Calculations on AlCoTeSe (space group P3m1, no. 156) with PET-OMat-S (machine-learned potential) (remark: without LO-TO splitting) yield a highest zone-center phonon of 264 cm-1.

Calculations on B2 TiPt (space group Pm-3m) (at 6 GPa) with PW91+SOC yield a density of states within about 0.2 eV of the Fermi level of 1.418 states/eV per atom and a mean Fermi velocity of 3.624 10⁵ m/s.

With PBEsol, we obtain for MgCd2MnS4 (space group Pm, no. 6) (shear strain of +5.4% between the [100] and [001] directions) a mean distance to the nearest neighbour of 2.434 Å, a shortest distance from Cd to its first shell of neighbours of 2.507 Å and a longest distance from Cd to its first shell of neighbours of 2.527 Å.

With PBEsol, we obtain for zinc-blende HfC (space group F-43m, no. 216) (at p = 4 GPa) a volume of 15.2 Å³/atom.

Calculations on HoAs (space group Fm-3m) (-3% biaxial strain in the (110) plane) with PBEsol (remark: not the ground state) yield a density of 8.842 g/cm³, a mean distance to the nearest neighbour of 2.777 Å, a shortest distance from Ho to its first shell of neighbours of 2.777 Å and a longest distance from Ho to its first shell of neighbours of 2.850 Å.

With PBE+D3(BJ), we obtain for CuPS2 (space group Pnma, no. 62) a calculated band gap of 0.25 eV.

With PW91, we obtain for SnGe3 (space group P-4m2, no. 115) (+2% isotropic strain within the (100) plane) a calculated band gap of 0.00 eV.

With HSE06@PBE, we obtain for Al4As3PO16 (space group I-4, no. 82) ([001] axis strained uniaxially by +1.5%) a calculated smallest direct gap of 6.278 eV.

With HSE06, we obtain for Ga4Se3S (space group P3m1, no. 156) a calculated band gap of 1.58 eV.

With HSEsol, we obtain for a 2D sheet of Bi2S3 (at the lattice parameters of Bi2Se3) an electron affinity of 5.72 eV.

With EAM (force field), we obtain for L10 NiFe (space group P4/mmm) (-1% biaxial strain in the (001) plane) a volume of 11.3 Å³/atom. As measured, unstrained NiFe (P4/mmm) has a volume of 11.49 Å³/atom (diffraction).

With r2SCAN+rVV10, we obtain for HoN (space group Fm-3m, no. 225) a magnetic moment of 2.00 μB/atom. Experimentally, HoN (Fm-3m) has a saturation moment per atom of 4.6 μB (0 K).

With PBE+U, we obtain for TiSn2SiO8 (space group P3m1) (at 2 GPa) an electron effective mass of 0.80 m_e.

With PBE, we obtain for Sr2TiPbO6 (space group P4/mmm, no. 123) a volume of 14.0 Å³/atom.

Calculations on Cs2ClBr (space group P4mm, no. 99) with LDA yield a hole mass (harmonic mean over directions) of 1.374 m_e.

Calculations on Hf2Nb2CN3 (space group Pm, no. 6) (+0.75% isotropic strain within the (001) plane) with PBEsol yield a density of states within about 0.2 eV of the Fermi level of 0.316 states/eV per atom, an energy relative to the unstrained cell of 1.963 meV/atom and a mean in-plane stress, positive in tension of 3.925 GPa.